Calculated properties

Calculations on the lanthanum manganese oxide LaMn<sub>7</sub>O<sub>12</sub> (space group Im-3) (at 8 GPa) with DFT (r2SCAN) yield a density of states N(E) averaged over approximately E<sub>F</sub> ± 0.4 eV of 0.157 states/eV per atom, a spin polarization near the Fermi level of 98.95 % and a max. atomic spin moment m<sub>s</sub> of 3.893 μ_B. Measurements on LaMn7O12 (C2/m) find an ordered moment of 3.86 μB (for Mn, the largest, on the A-site manganese, at 1.5 K, by neutron diffraction, on a powder).
With WC, we obtain for Zr3VSi4C8 (space group P1) a density of states N(E) averaged over approximately E<sub>F</sub> ± 0.4 eV of 0.215 states/eV per atom.
Calculations on the silver copper bromide Ag<sub>3</sub>CuBr<sub>8</sub> (space group R-3m) with N12 yield a density of states N(E) averaged over approximately E<sub>F</sub> ± 0.4 eV of 0.989 states/eV per atom.
With SOGGA, we obtain for the gold copper tin telluride AuCuSnTe<sub>3</sub> (space group P2<sub>1</sub>/m) a density of states N(E) averaged over approximately E<sub>F</sub> ± 0.4 eV of 0.448 states/eV per atom.
With v2-sregTM, we obtain for NbRe<sub>3</sub>S<sub>4</sub>Se<sub>4</sub> (space group P-6m2) a density of states N(E) averaged over approximately E<sub>F</sub> ± 0.4 eV of 0.670 states/eV per atom.
With DFT-PBEsol, we obtain for the lanthanum copper selenide La<sub>2</sub>Cu<sub>2</sub>Se<sub>5</sub> (space group P4<sub>2</sub>/m) a density of states N(E) averaged over approximately E<sub>F</sub> ± 0.4 eV of 0.312 states/eV per atom, a G<sub>Hill</sub> of 15.41 GPa, a Young's modulus (Voigt–Reuss–Hill average) of 42.74 GPa, a C11 of 82.50 GPa, a C12 of 49.82 GPa and a C13 of 48.96 GPa.
Calculations on Ba<sub>7</sub>N<sub>2</sub>Sb<sub>3</sub> (space group I4/mmm) with DFT (r2SCAN) yield a density of states N(E) averaged over approximately E<sub>F</sub> ± 0.4 eV of 0.602 states/eV per atom.
With DFT-PBEsol, we obtain for the strontium iridium rhodium oxide SrIrRhO<sub>6</sub> (space group P312) a density of states N(E) averaged over approximately E<sub>F</sub> ± 0.4 eV of 0.654 states/eV per atom, a spin polarization near the Fermi level of 10.49 % and a max. atomic spin moment m<sub>s</sub> of 0.537 μ_B.
Calculations on the magnesium chromium indium selenide MgCrIn<sub>4</sub>Se<sub>8</sub> (space group R3m) with SCAN+rVV10 yield a density of states N(E) averaged over approximately E<sub>F</sub> ± 0.4 eV of 0.177 states/eV per atom, a spin polarization near the Fermi level of 30.78 % and a max. atomic spin moment m<sub>s</sub> of 3.421 μ_B.
With WC, we obtain for Hf4SnC3 (space group P63/mmc) a density of states N(E) averaged over approximately E<sub>F</sub> ± 0.4 eV of 0.236 states/eV per atom.
Calculations on CHfNbS (space group P3m1) with r2SCAN-L yield a density of states N(E) averaged over approximately E<sub>F</sub> ± 0.4 eV of 0.343 states/eV per atom.
Calculations on Ba<sub>2</sub>Mg<sub>4</sub>PdPt intermetallic (space group Pm) with HSEsol yield a density of states N(E) averaged over approximately E<sub>F</sub> ± 0.4 eV of 0.463 states/eV per atom.
With revTPSS, we obtain for the hafnium tantalum oxide HfTaO<sub>4</sub> (space group P4/nmm) (remark: doubtful: the average over energy may be far from the value at the Fermi level itself, and can even change the other way) a density of states N(E) averaged over approximately E<sub>F</sub> ± 0.4 eV of 0.664 states/eV per atom.
With MGGAC, we obtain for GeNi<sub>3</sub>Pd<sub>3</sub>Si<sub>5</sub> (space group P4mm) (-3.6% uniaxial strain along [110], other dimensions held) a density of states N(E) averaged over approximately E<sub>F</sub> ± 0.4 eV of 0.273 states/eV per atom.
Calculations on the chromium carbide Cr<sub>3</sub>C<sub>2</sub> (space group Pnma) (at 1.5 GPa) with DFT-PBEsol yield a density of states N(E) averaged over approximately E<sub>F</sub> ± 0.4 eV of 0.678 states/eV per atom.
With hybrid DFT (HSE06), we obtain for Pd<sub>2</sub>Ni intermetallic (space group I4/mmm) (no spin) a density of states N(E) averaged over approximately E<sub>F</sub> ± 0.4 eV of 1.171 states/eV per atom.
With DFT (r2SCAN), we obtain for Fe<sub>2</sub>Pd<sub>5</sub> intermetallic (space group C2/c) a density of states N(E) averaged over approximately E<sub>F</sub> ± 0.4 eV of 0.686 states/eV per atom, a spin polarization near the Fermi level of -62.60 % and a max. atomic spin moment m<sub>s</sub> of 3.397 μ_B.
With hybrid DFT (HSE06), we obtain for the zirconium titanium silicide ZrTiSi<sub>4</sub> (space group P-1) (+1.5% shear strain between [100] and [010]) a density of states N(E) averaged over approximately E<sub>F</sub> ± 0.4 eV of 0.209 states/eV per atom.
Calculations on Ge<sub>3</sub>Si<sub>5</sub>W<sub>4</sub> (space group Cm) with DFT (LDA) yield a density of states N(E) averaged over approximately E<sub>F</sub> ± 0.4 eV of 0.176 states/eV per atom.
With DFT (r2SCAN), we obtain for Ti<sub>5</sub>Ir<sub>6</sub>Cu intermetallic (space group Immm) (on the lattice of Ti5Co6Cu) a density of states N(E) averaged over approximately E<sub>F</sub> ± 0.4 eV of 0.605 states/eV per atom.
Calculations on Fe<sub>5</sub>Co<sub>5</sub>PtNi intermetallic (space group Imm2) (-1% biaxial strain in the (001) plane) with DFT-PBEsol yield a density of states N(E) averaged over approximately E<sub>F</sub> ± 0.4 eV of 0.874 states/eV per atom, a spin polarization near the Fermi level of -57.57 %, a max. atomic spin moment m<sub>s</sub> of 2.877 μ_B, an energy difference ΔE with respect to the unstrained lattice of 0.738 meV per atom and a mean in-plane stress σ<sub>∥</sub> (positive = tensile) of -0.964 GPa.
With r2SCAN+rVV10, we obtain for AsBi<sub>2</sub>P<sub>3</sub>Sn<sub>8</sub> (space group Pm) a density of states N(E) averaged over approximately E<sub>F</sub> ± 0.4 eV of 0.354 states/eV per atom.
Calculations on Cu<sub>2</sub>GeS<sub>3</sub> (space group Cm) (Imm2 order) with MS0 yield a density of states N(E) averaged over approximately E<sub>F</sub> ± 0.4 eV of 0.105 states/eV per atom.
With AM05, we obtain for the cobalt palladium nickel germanide CoPd<sub>2</sub>NiGe<sub>8</sub> (space group C2) a density of states N(E) averaged over approximately E<sub>F</sub> ± 0.4 eV of 0.367 states/eV per atom.
Calculations on BCNb<sub>4</sub>Si<sub>2</sub> (space group P312) with DFT (r2SCAN) yield a density of states N(E) averaged over approximately E<sub>F</sub> ± 0.4 eV of 0.375 states/eV per atom.
With vdW-DF2, we obtain for the niobium selenide NbSe<sub>2</sub> (space group P6<sub>3</sub>mc) a density of states N(E) averaged over approximately E<sub>F</sub> ± 0.4 eV of 0.799 states/eV per atom.
With TM, we obtain for the hafnium zirconium titanium oxide Hf<sub>4</sub>ZrTi<sub>3</sub>O<sub>4</sub> (space group Cm) (+0.8% biaxial strain in the (010) plane) a density of states N(E) averaged over approximately E<sub>F</sub> ± 0.4 eV of 0.347 states/eV per atom.
Calculations on Ta<sub>7</sub>Pd<sub>6</sub> intermetallic (space group R-3m) (on the lattice of Ta7Ni6) with DFT-PBEsol yield a density of states N(E) averaged over approximately E<sub>F</sub> ± 0.4 eV of 0.738 states/eV per atom, a G<sub>Hill</sub> of 155.4 GPa, a Young's modulus (Voigt–Reuss–Hill average) of 415.4 GPa, a C11 of 706.3 GPa, a C12 of 304.5 GPa and a C13 of 288.9 GPa.
With DFT (r2SCAN), we obtain for NiAgSn6 (space group P-3) a density of states N(E) averaged over approximately E<sub>F</sub> ± 0.4 eV of 0.420 states/eV per atom and a total-energy difference E − E(ordered R-3) of 29.71 meV per atom.
With hybrid DFT (HSE06), we obtain for the platinum nickel palladium selenide Pt<sub>2</sub>NiPdSe<sub>8</sub> (space group P-1) a density of states N(E) averaged over approximately E<sub>F</sub> ± 0.4 eV of 0.249 states/eV per atom.
Calculations on SrLaVO4 (space group I4mm) with OFR2 yield a density of states N(E) averaged over approximately E<sub>F</sub> ± 0.4 eV of 0.270 states/eV per atom, a spin polarization near the Fermi level of 91.23 % and a max. atomic spin moment m<sub>s</sub> of 1.731 μ_B.
Calculations on Mo10B4AsP (space group I422) (+2% uniaxial strain along [100]) with DFT (r2SCAN) yield a density of states N(E) averaged over approximately E<sub>F</sub> ± 0.4 eV of 0.649 states/eV per atom, an energy difference ΔE with respect to the unstrained lattice of 5.004 meV per atom and a uniaxial stress (tension positive) of 6.002 GPa.